Calculated properties

According to vdW-DF2, Ca2SF2 [P-3m1] has a cell volume per atom of 18.2 A^3/atom.

According to GAM, hexagonal hafnium nickel germanide HfNi₂Ge [No. 194] has a cell volume per atom of 14.2 A^3/atom.

According to r2SCAN+SOC, Mg2La2Ag2Si3Ge [C2] has a cell volume per atom of 20.7 A^3/atom.

According to PET-OMAD-S+D3(BJ) (machine-learned potential), orthorhombic scandium gallium nitride ScGa₂N₃ [No. 36] has a cell volume per atom of 12.0 A^3/atom.

At the GGA-PBEsol level, orthorhombic AgSbTe₂ (silver antimony telluride) [No. 62] shows a cell volume per atom of 31.0 A^3/atom. As measured, AgSbTe2 (P4/mmm) has a volume of 27.91 Å³/atom (293 K, diffraction).

According to r2SCAN+SOC, hexagonal hafnium zirconium niobium nitride HfZr₃Nb₂N₆ [No. 187] has a cell volume per atom of 11.5 A^3/atom.

At the r2SCAN+D3(BJ) level, orthorhombic In₇N₃As₃Sb [No. 44] shows a cell volume per atom of 22.6 A^3/atom.

According to r2SCAN meta-GGA, CaIrAu [Imma] has a cell volume per atom of 19.3 A^3/atom.